Computed values

| Formula | Space group | System | Theory | Volume [Å³/atom] | measured |
|---|---|---|---|---|---|
| PdZnAs | F-43m | - | hybrid DFT (HSE06) | 17.5 | - |
| Mo3Rh | Pm-3n | - | DFT (PBEsol) | 15.0 | - |
| CuIn2 | P4/mmm | - | DFT (r2SCAN) | 21.1 | - |
| Pt3Ag2 | P-3m1 | - | DFT (r2SCAN) | 15.9 | - |
| TiMoInC | P6_3mc | - | DFT (r2SCAN) | 14.7 | - |
| ordered In0.5Ga0.5Se0.5Te0.5 | P3m1 | -1.5% biaxial strain in the (0001) plane | rVV10 | 30.7 | - |
| CoGe2 | Cmce | -0.75% biaxial strain in the (001) plane | DFT (PBEsol) | 13.9 | - |
| MnFe3 | Pm-3m | - | r2SCAN+rVV10 | 12.7 | - |
| HgIn4As4O | R3m | - | HISS | 25.9 | - |
| Hf2NbIn | P4/mmm | - | DFT (PBEsol) | 20.2 | - |
| MgScTiCSn | Pmmm | +2.25% uniaxial strain along [010] | hybrid DFT (HSE06) | 17.0 | - |
| CuAlSeTe | I212121 | - | DFT (r2SCAN) | 24.4 | - |
| Li2GaBS4 | I-4 | - | optB86b-vdW | 17.4 | - |
| stannite Ag2ZnSiSe4 | I-42m | - | r2SCAN+D3(BJ)-ATM | 23.8 | - |
| Rb2NaRhF6 | Fm-3m | - | DFT (r2SCAN) | 15.2 | volume 15.31 Å³/atom (diffraction) |
| La2AgCd3 | P-6m2 | - | hybrid DFT (HSE06) | 26.4 | - |